When Sc1 Y3 Zn1 in Cmcm is calculated with r²SCAN, the maximum sphere-projected spin moment is 0.29 μB.

We ran r²SCAN on B1 Cr1 V1 in Cmcm and found that its maximum sphere-projected spin moment is 1.85 μB.

When VNi6Cu in P-6m2 is calculated with r²SCAN, the maximum sphere-projected spin moment is 0.28 μB.

We ran r²SCAN on Cu3 Ti4 Zn2 in C2/m and found that its maximum sphere-projected spin moment is 0.74 μB.

We ran r²SCAN on Fe3 Ge2 Y1 in P6_3/mmc and found that its maximum sphere-projected spin moment is 2.80 μB, its mean spin splitting ⟨ΔEs⟩ of the filled bands (topmost 1 eV) is 0.033 eV, its avg. spin splitting (CBM to CBM + 1 eV) is 0.068 eV, its maximum spin polarisation of the current is 0.0 % and its E(best non-AM order) − E(best AM order) is -1.1 meV per magnetic atom.

We ran r²SCAN on Pu1 Si2 in P6/mmm and found that its maximum sphere-projected spin moment is 4.96 μB.

We ran r²SCAN+U on PbCo2V2O8 in I41cd and found that its maximum sphere-projected spin moment is 2.59 μB, its mean spin splitting ⟨ΔEs⟩ of the filled bands (topmost 1 eV) is 0.022 eV, its avg. spin splitting (CBM to CBM + 1 eV) is 0.015 eV and its E(best non-AM order) − E(best AM order) is 0.0 meV per magnetic atom.

When Ba2CoCuN in P4/mmm is calculated with r²SCAN, the maximum sphere-projected spin moment is 1.37 μB.

We ran r²SCAN+rVV10 on F4 Ir1 in P2_1/c and found that its maximum sphere-projected spin moment is 0.44 μB and its E(best non-AM order) − E(best AM order) is -7.4 meV per magnetic atom.

We ran r²SCAN on Co3 Sc2 in Immm and found that its maximum sphere-projected spin moment is 1.76 μB.

We ran r²SCAN+U on Mn1 O3 Se1 in P2_1/c and found that its maximum sphere-projected spin moment is 4.20 μB, its mean spin splitting ⟨ΔEs⟩ of the filled bands (topmost 1 eV) is 0.012 eV, its avg. spin splitting (CBM to CBM + 1 eV) is 0.024 eV and its E(best non-AM order) − E(best AM order) is 0.9 meV per magnetic atom. In experiments on Mn1 O3 Se1 (Pnma), the ordered moment is 4.64 μB (for Mn, 2.6 K, neutron powder diffraction).

When Mn2SnS6 in C2/m is calculated with r²SCAN+rVV10, the maximum sphere-projected spin moment is 3.04 μB.

We ran r²SCAN+U on Ag2 Br8 Np1 Sr1 in P-1 and found that its maximum sphere-projected spin moment is 3.00 μB.

We ran r²SCAN+U on MnVO3-I and found that its maximum sphere-projected spin moment is 4.07 μB.

We ran r²SCAN on C1 Fe3 Ga1 in R-3m and found that its maximum sphere-projected spin moment is 2.29 μB.

When V5Ru6Ge in P2/m is calculated with r²SCAN, the maximum sphere-projected spin moment is 0.84 μB.